Calculated properties

formula & space group & system & theory & remark & result & observed \\
\hline
Cs$_4$NiPtSe$_4$ & Cm & - & evGW0@PBEsol & - & computed smallest direct gap 1.970 eV & - \\
C$_4$H$_6$Cl$_{10}$Ge$_4$ & P-1 & - & HSE06+D3 & - & computed smallest direct gap 5.397 eV & - \\
Sb$_2$Si$_3$S$_9$ & P6$_3$/m & - & GLLB-SC & - & computed smallest direct gap 3.455 eV & - \\
Al$_2$GeS & I-42d & - & PBEsol+D3(BJ) & - & computed smallest direct gap 1.448 eV & - \\
C$_7$H$_8$O & P2$_1$ & - & rVV10 & - & computed smallest direct gap 4.125 eV & - \\
delafossite copper scandium oxide & R-3m & - & HSE06 hybrid DFT & - & computed smallest direct gap 3.684 eV; shear modulus (Hill average) 50.34 GPa; Young's modulus (Hill average) 135.5 GPa; elastic constant C11 227.7 GPa; elastic constant C12 70.67 GPa; elastic constant C13 97.00 GPa & optical gap = 3.88 eV (3-layer polytype, powder, UV-vis absorption spectra) \\
lead barysilite (Pb$_3$Si$_2$O$_7$) & - & - & r2SCAN meta-GGA & - & computed smallest direct gap 2.909 eV & - \\
ScInS2 & R3m & - & TPSSh & - & computed smallest direct gap 2.002 eV & - \\
ordered RbMg$_{0.5}$Zn$_{0.5}$F$_3$ & Fm-3m & - & HSE06 hybrid DFT & - & computed smallest direct gap 8.088 eV & - \\
PbZn$_3$SSe$_3$ & Pmm2 & - & HSE06 hybrid DFT & - & computed smallest direct gap 2.260 eV; hole mass (harmonic mean over directions) 0.641 m_e & - \\
Zn$_4$Pb$_3$Se$_3$Te$_4$ & R3m & fixed Zn$_4$Hg$_3$Se$_3$Te$_4$ cell & GGA-PBEsol & - & computed smallest direct gap 0.760 eV & - \\
In$_4$Hf$_2$PbO$_{12}$ & P1 & - & GGA-PBEsol & - & computed smallest direct gap 1.495 eV & - \\
KLaCl4 & P4/mmm & - & HSE06 hybrid DFT & - & computed smallest direct gap 5.637 eV; shear modulus (Hill average) 14.02 GPa; Young's modulus (Hill average) 36.20 GPa; elastic constant C11 59.80 GPa; elastic constant C12 31.45 GPa; elastic constant C13 12.72 GPa & - \\
Ba$_3$ZnO$_4$ & Amm2 & - & HSE06 hybrid DFT & - & computed smallest direct gap 3.153 eV & - \\
La$_2$PbTiO$_6$ & R3 & - & r2SCAN meta-GGA & - & computed smallest direct gap 2.889 eV & - \\
Ca3WO6 & P21/c & +1.2% uniaxial strain along [100] & HSE06 hybrid DFT & - & computed smallest direct gap 4.816 eV; median energy of the optical transitions 9.588 eV & - \\
NbNO$_2$F$_6$ & C2/m & - & r2SCAN+D3(BJ) & doubtful & computed smallest direct gap 4.243 eV & - \\
NbAsO5 & P4/nmm & - & sX-LDA & - & computed smallest direct gap 5.273 eV & - \\
bismuth orthoniobate & C2/c & ε$_{biax}$ = +0.75% in the (010) plane & HSE06 hybrid DFT & - & computed smallest direct gap 3.919 eV; energy relative to the unstrained cell 1.340 meV/atom; mean in-plane stress, positive in tension 2.255 GPa & unstrained BiNbO4 (P-1): band gap = 3.36 eV (powder, diffuse reflectance) \\
lanthanum sulfofluoride & P4/nmm & ε$_{biax}$ = +1% in the (001) plane & mBJ & - & computed smallest direct gap 2.455 eV & unstrained LaSF (tetragonal, PbFCl type, P4/nmm): optical gap = 3.0 eV (diffuse reflectance) \\
MgGaF$_5$ & C2/c & -3.6% (100) biaxial strain, out-of-plane dimension fixed & HSE06 hybrid DFT & - & computed smallest direct gap 8.130 eV; hole mass (harmonic mean over directions) 3.724 m_e; energy relative to the unstrained cell 24.14 meV/atom; mean in-plane stress, positive in tension -9.196 GPa & - \\
C$_{12}$H$_{10}$As$_2$Te$_2$ & P1 & - & MN15 & - & computed smallest direct gap 3.237 eV & - \\
Ca$_4$TeSF$_4$ & Cmmm & under uniaxial strain of +2.4% in the [010] direction & AM05 & - & computed smallest direct gap 2.611 eV & - \\
zinc telluride & P4$_2$/mnm & - & SCAN0 & - & computed smallest direct gap 3.227 eV & ZnTe (F-43m): band gap = 2.26 eV \\
C$_6$Cl$_8$O$_4$ & P-1 & external pressure of 3 GPa & DFT-LDA & - & computed smallest direct gap 1.813 eV & - \\
zinc indium selenide & R3m & - & HSE06+D3(BJ) & - & computed smallest direct gap 0.736 eV & ZnIn2Se4 (alloy, I-42m): smallest direct gap = 1.82 eV \\
orthorhombic stannous sulfide & Pnma & +1.6% (001) biaxial strain, out-of-plane dimension fixed & HSE06 hybrid DFT & - & computed smallest direct gap 1.946 eV & unstrained SnS (alpha-SnS, orthorhombic Pnma): smallest direct gap = 1.39 eV (single crystal, 27 K, spectroscopic ellipsometry) \\
C4H6N4O3S2 & P-1 & at 2 GPa & HSE06+D3(BJ) & doubtful: the cell isn't fully relaxed & computed smallest direct gap 4.420 eV; hole mass (harmonic mean over directions) 5.610 m_e & - \\
dilead trioxide & R-3 & - & HSE06 hybrid DFT & - & computed smallest direct gap 2.511 eV & - \\
C10H10AuN2Se8 & P-1 & - & HSE06+D3(BJ) & - & computed smallest direct gap 0.223 eV & - \\
dialuminum tritelluride & I4$_1$md & under uniaxial strain of +3.6% in the [110] direction & DFT-LDA & - & computed smallest direct gap 1.713 eV & unstrained Al2Te3 (hexagonal, P63mc): band gap = 2.2 eV \\
C4H12Br6O4Ta2 & P-1 & -1.5% biaxial strain in the (001) plane & vdW-DF-C09 & - & computed smallest direct gap 2.489 eV & - \\